First-principles data

At the an independent-particle absorption spectrum (r²SCAN+D4, shifted to HSE06's gap) level, titanium disulfide (TiS2) in R-3m shows an IPA optical dielectric constant of 12.27, a static birefringence Δn (IPA) of 1.006, a zero-frequency IPA refractive index n(0) of 3.50 and a computed energy of the absorption threshold above the fundamental gap of 0.48 eV. In experiments on TiS2 (P-3m1), the electronic permittivity is 13.7 (in the basal plane, infrared reflectivity) and the refractive index is 3.79 (at 589 nm, only one index listed). At the G0W0 with spin-orbit coupling level, PbZrS3 in Pnma shows a computed bandgap energy of 1.59 eV. At the r²SCAN+rVV10 level, CaIrSi3 in I4mm shows a crystal density of 6.12 g/cm³, an energy relative to the most stable decomposition products of -2 meV per atom, a cohesive energy per atom of 5.52 eV/atom and a DOS at the Fermi level of 0.37 per eV per atom. According to PBEsol, La2ScMg in Fm-3m has an ω_log of 7.4 meV, a London magnetic penetration depth of the defect-free crystal of 74 nm, a superconducting coherence length in the clean limit of 101 nm, a superconducting gap variation over the Fermi surface of 36 % and a λ⟨ω²⟩ of 76 meV². At the r2SCAN level, KNi2Se3 in R-3m shows an ε(0) of 15.7. According to r2SCAN, TaNb4Te4 in P-1 has a formation energy from the elements of -0.41 eV/atom. According to isotropic Eliashberg theory in PBEsol, RhHg2 in I4/mmm has an isotropic Eliashberg Tc of 0.0 K. According to DD-r²SCANH with spin-orbit coupling, RbTlO2 in R-3m has a computed bandgap energy of 2.75 eV. According to r²SCAN+rVV10, P4S in Pmmn has a formation energy from the elements of -0.08 eV/atom. At the r2SCAN level, lithium metaborate (LiBO2) in Pca2_1 shows an atomic volume of 7.2 A^3/atom. In experiments on LiBO2 (P21/c), the volume is 9.26 Å³/atom (diffraction). At the r2SCAN level, SrHI in P4/nmm shows a highest Γ-point phonon frequency without LO–TO splitting of 914 cm⁻¹, a position of the strongest IR band of 743 cm⁻¹, an IR intensity ratio I_max/ΣI of 67 %, an integrated intensity of the strongest infrared band of 2161 km/mol per formula unit and a total IR intensity per unit volume of 39.31 km/mol per Å³. According to r²SCAN+U, LaCo3O6 in C2/m has a crystal density of 5.90 g/cm³ and an energy relative to the most stable decomposition products of 6 meV per atom.